Computed values

formula  symmetry  system  theory  remark  result  expt.
TaLi₂PO₆  R3̄  -  SevenNet-0 (machine-learned potential)  -  C44 139.6 GPa; ν (Hill average) 0.256; aggregate compressional wave velocity V_P 7.702 km/s; transverse sound velocity v_t of the polycrystalline aggregate 4.408 km/s; Debye temperature derived from elastic moduli 698.2 K  -
BiInAu₄  P6̄m2  at 8 GPa  AM05  -  calculated band gap E_g 0.00 eV  -
KGaSe2  I-42d  +2.4% biaxial strain in the (001) plane  r²SCAN  -  strain energy E_s 5.829 meV per atom; average of the two in-plane principal stresses (tension taken as positive) 1.372 GPa  -
AlGaIn₂O₆  P6̄m2  -  PW91  -  calculated band gap E_g 1.88 eV  -
Cu₂Ag₂PF  P4mm  at 20 GPa  r²SCAN  -  cell volume per atom 12.6 Å³/atom  -
AlN  P6₃/mmc  -  GGA-PBEsol  -  calculated band gap E_g 4.77 eV  AlN (2H, P63mc): band gap 6.2 eV (300 K)
CoZn5O6  P3m1  -  LDA  doubtful: it includes the strain energy of another functional's geometry  ΔH_f -1.51 eV per atom  -
Sn₃GeO₈  Pmmm  -1.5% biaxial strain in the (001) plane  GGA-PBEsol  doubtful  strain energy E_s 9.952 meV per atom  -
Pt₂CoFe₂  I4mm  -  WC  -  D(E) averaged from about 0.2 eV below to about 0.2 eV above E_F 0.745 states/eV per atom; spin polarisation in the vicinity of the Fermi level -33.13 %; largest on-site spin moment 2.807 Bohr magnetons  -
NiB₂O₄F  P3₂  -  PBE+U  -  cell volume per atom 10.1 Å³/atom  -
C40 MoSi₂  -  +3% biaxial strain in the (0001) plane  PET-OMat-S (machine-learned potential)  -  cell volume per atom 14.1 Å³/atom  unstrained MoSi2 (I4/mmm): volume 13.42 Å³/atom (diffraction)
NiPdPt₂Ge₄  Pm  at 1.5 GPa  PET-OMat-S (machine-learned potential)  -  cell volume per atom 15.9 Å³/atom  -
RuCoNiSi6  Imm2  -  r²SCAN  -  D(E) averaged from about 0.2 eV below to about 0.2 eV above E_F 0.311 states/eV per atom  -
tetragonal TiBaO₃  P4mm  -  GGA-PBEsol  -  cell volume per atom 12.7 Å³/atom  volume 12.85 Å³/atom (diffraction)
PtZrSn₃S₇  I4mm  -  GGA-PBE  -  D(E) averaged from about 0.4 eV below to about 0.4 eV above E_F 0.226 states/eV per atom  -
Pt₂SSe₃  Pm  -  r2SCAN+rVV10  doubtful: it includes the strain energy of another functional's geometry  energy relative to the ordered P21/m structure 2.030 meV per atom  -